Simulation summary

In the lab, YMg (Pm-3m) shows a = 3.797 Å (diffraction). We ran optB86b-vdW on CsCl-type YMg and found that its a-axis lattice constant is 3.774 Å.

Experiment gives Li (Im-3m) a volume of 21.05 Å³/atom (20 K, diffraction). We ran revPBE+D3 on body-centered cubic lithium and found that its average volume per atom is 17 Å^3/atom.

We ran PBEsol on L21 Pd2ZrAl and found that its average volume per atom is 16 Å^3/atom.

When trirutile magnesium tantalate is calculated with r²SCAN, the cohesive energy E_coh is 6.99 eV/atom.

When sillenite-type Bi12TiO20 (based on the r2SCAN crystal structure) is calculated with an optimally tuned hybrid with spin-orbit coupling, the computed Eg (direct) is 3.68 eV.

Experimentally, YMnO3 (P63cm) has an optical gap of 1.28 eV (hexagonal, single crystal, 298 K, absorption edge). We ran PBE0 on yttrium manganite in P63cm and found that its computed energy band gap is 3.4 eV.

As measured, Hf5 Sn3 (P63/mcm) has a volume of 22.19 Å³/atom (diffraction). We ran r2SCAN+rVV10 on Hf5 Sn3 in P63/mcm and found that its average volume per atom is 22 Å^3/atom.

When Eu3In2P4 in Pnnm is calculated with r2SCAN+rVV10, the cohesive energy E_coh is 4.02 eV/atom.

As measured, Na2S (Fm-3m) has a = 6.539 Å (antifluorite). When antifluorite sodium sulfide in Fm-3m is calculated with HSE06, the a-axis lattice constant is 6.540 Å.

Experimentally, Tl2CdSnSe4 (I-42m) has a band gap of 1.39 eV (optical). When Tl2CdSnSe4 in I-42m (on the r2SCAN+rVV10 structure) is calculated with G0W0@r2SCAN, the computed Eg (direct) is 1.58 eV.

In the lab, CsCdInTe3 (C2/c) shows a band gap of 1.78 eV (direct). We ran HSE06 with spin-orbit coupling on CsCdInTe3 in C2/c (on the r2SCAN+rVV10 structure) and found that its computed Eg (direct) is 1.82 eV.

In the lab, Mn5Si3 (P63/mcm) shows a formation enthalpy of -200.83 kJ/mol (298 K). We ran r²SCAN on hexagonal Mn5Si3 in P63/mcm and found that its E_f is -0.4 eV/atom.

When half-Heusler titanium cobalt antimonide in F-43m is calculated with LAK, the E_f is -0.4 eV/atom.

In experiments on PtS2 (P-3m1), a = 3.537 Å (CdI2 type). We ran PBE on 1T-PtS2 in P-3m1 (remark: it relaxed far from the starting structure) and found that its a-axis lattice constant is 3.577 Å and its cell length c is 6.494 Å.

We ran PBE0 on MnAl2O4 spinel in Fd-3m (remark: in its own antiferromagnetic order) and found that its magnetic moment per atom is 0.0 μB/atom.

We ran AM05 on La3Ni in Pnma and found that its magnetic moment per atom is 0.0 μB/atom.

In experiments on BaS (Fm-3m), the refractive index is 2.155 (B1, rock salt, at 589 nm). We ran r2SCAN+rVV10 with independent particles and HSE06's gap, at 589 nm on rock-salt barium sulfide (r2SCAN+rVV10 optimized structure) and found that its n is 2.19 and its birefringence is 0.000.

When cobalt diphosphide in P21/c is calculated with r2SCAN+D3, the E_f is -0.6 eV/atom.

As measured, Cd1 Cs1 Se3 Sm1 (Cmcm) has a band gap of 2.47 eV (single crystal, (010) face). We ran DD-RSH-CAM on Cd1 Cs1 Se3 Sm1 in Cmcm (r2SCAN+rVV10 optimized structure) (remark: 4f levels left out) and found that its computed energy band gap is 3.6 eV.

In experiments on Cs3Sb2Br9 (P-3m1), the optical gap is 2.3 eV (trigonal). We ran G0W0@HSE06 on cesium antimony bromide in P-3m1 (r2SCAN+rVV10 optimized structure) and found that its computed Eg (direct) is 3.36 eV.

In the lab, As2S3 (phase not stated) shows a smallest direct gap of 2.9 eV (single crystal, 10 K, strong direct-transition edge, optical absorption). When orpiment (arsenic trisulfide) (r2SCAN+rVV10 optimized structure) is calculated with PBE0, the computed Eg (direct) is 3.64 eV.

When Nb2SnC MAX phase in P63/mmc is calculated with BEEF-vdW, the average volume per atom is 16 Å^3/atom.

In the lab, ZrPd3 (P63/mmc) shows a formation enthalpy of -337.6 kJ/mol (powder, direct synthesis calorimetry). We ran PBE0 on D024 ZrPd3 in P63/mmc and found that its E_f is -1.0 eV/atom.

We ran r²SCAN on ThOTe in P4/nmm (remark: it relaxed far from the starting structure) and found that its E_f is -2.9 eV/atom.